formula  symmetry  case  method  remark  result  observed
VMoTiN₃  #44  P = 6 GPa  PBEsol  -  volume 9 A^3/atom  -
iron platinum  #166  -  r2SCAN  -  volume 14 A^3/atom  FePt (P4/mmm): volume 13.80 Å³/atom (diffraction)
AlInAsSb  #160  -  PBEsol+D3(BJ)  -  N(E) within ~0.2 eV of EF 0.468 states/eV per atom  -
Ti4Nb3Al9  P4/mmm  -2% biaxial strain in the (001) plane  PBEsol  -  volume 16 A^3/atom  -
WMo3S8  Imm2  -  PBE+D3(BJ)  -  reciprocal of the direction-averaged inverse hole effective mass 0.687 m₀  -
lithium ditungstate  #2  biaxially strained by +2% in the (001) plane  r2SCAN  -  strain energy per atom 3.510 meV per atom; avg. in-plane stress (+ = tension) 2.440 GPa  -
MoTiC  #156  -  PBE  -  basal-plane ρλ 21.44 10⁻¹⁶ Ω m²; ρλ along the c-axis 19.48 10⁻¹⁶ Ω m²  -
SrCaZrTiO6  P4/n  +2.4% uniaxial strain along [110], other dimensions held  PBE  -  mean distance to the closest neighbouring atom 2.108 Å; shortest Sr–neighbor distance in the first coordination shell 2.614 Å; longest Sr–neighbour distance in the first coordination sphere 2.845 Å  -
SnGeO₄  -  2D sheet, +1.6% uniaxial strain along the shortest lattice vector  PBE  -  IP 8.3 eV  -
Pt4S3Se3Te2  Pm  -  LDA  doubtful: it includes the strain energy of another functional's geometry  formation energy from the elements -0.2 eV atom⁻¹  -
InGaSeS  P3m1  at 2 GPa  HSE06  -  calculated band gap Eg 1.5 eV  -
cubic double perovskite Sr₂MgTeO₆  #225  -  LDA  -  electron effective mass m* 0.37 m₀  -
silver gallium disulfide  #122  same cell size and shape as AgGaSe₂  mBJ  -  calculated band gap Eg 2.0 eV  unstrained AgGaS2 (chalcopyrite, I-42d): band gap 2.73 eV (300 K)
Sn₄Mn₆TbGe₂  #191  -  PBE  -  formation energy from the elements -0.2 eV atom⁻¹  -
SnBiSbSe4  I-4m2  -  LDA  -  volume 27 A^3/atom  -
Pb8S3Se3Te2  Pm  -  revTPSS  -  electron effective mass m* 0.35 m₀  -
PtZrSe₄  #13  biaxially strained by +0.5% in the (100) plane  PET-MAD-S 1.6+D3(BJ) (machine-learned potential)  -  volume 24 A^3/atom  -
AlGaIn₂O₆  #8  -  RPBE  -  calculated band gap Eg 1.6 eV  -
MoSSe  #187  ε_[11̄00] = -1.6%, uniaxial  CHGNet 0.3.0+D3(BJ) (machine-learned potential)  without LO-TO splitting  maximum zone-center phonon frequency (no LO-TO splitting) 423 cm-1  MoSSe (Janus 2H-type monolayer, P3m1): highest zone-centre phonon 441 cm⁻¹ (monolayer, 298 K, Raman)
Pb₃Sn₅O₈  #99  -  HSE06  -  calculated lowest direct bandgap 1.368 eV  -
ZrHf₃Se₈  #38  biaxially strained by -1% in the (001) plane  PBEsol  -  longest Se–neighbour distance in the first coordination sphere 3.357 Å; lattice strain Δd/d0 of the (001) planes 0.640 %  -
Cu₃Co₇  #156  -  PBE  -  formation energy from the elements 0.1 eV atom⁻¹  -
Hf3TiGe4  Cmmm  -  MACE-MPA-0 (machine-learned potential)  without LO-TO splitting  maximum zone-center phonon frequency (no LO-TO splitting) 217 cm-1  -
Rh₂Lu Laves phase  -  -  PBEsol  -  volume 17 A^3/atom  volume 16.99 Å³/atom (diffraction)
GeHfCSn  #156  -  PET-OMat-S (machine-learned potential)  -  formation energy from the elements 0.2 eV atom⁻¹  -
PdCoFe₂  #187  -  EAM (force field)  -  volume 12 A^3/atom  -
TaZrGe₂  #71  -  r2SCAN  -  N(E) within ~0.4 eV of EF 0.422 states/eV per atom  -
SnPbO₂  -  2D sheet, under an in-plane biaxial strain of +0.8%  LDA  -  CBM depth below vacuum 2.6 eV  -
Ru₂SrBaO₆  #38  -  PBEsol  -  volume 13 A^3/atom  -
potassium tetrachloridoferrate(III)  #14  FM state  r2SCAN  -  maximum local spin moment 3.906 μB  -
CuGaSi  P4/nmm  -  PET-MAD-S 1.6 (machine-learned potential)  -  lowest zone-centre optic mode frequency (negative when imaginary) -70.26 cm-1  -
hexagonal perovskite rubidium nickel trichloride  -  +2% [0001] uniaxial strain, lateral dimensions fixed  PBE+U  -  maximum local spin moment 1.689 μB  unstrained RbNiCl3 (P63/mmc): ordered moment 1.6 μB (for Ni, extrapolated to 0 K)